DFT results

Ruddlesden–Popper Na2La2Ti3O10 by PBE -> volume 12.7 Å³ per atom [measured: volume 12.36 Å³/atom (diffraction)]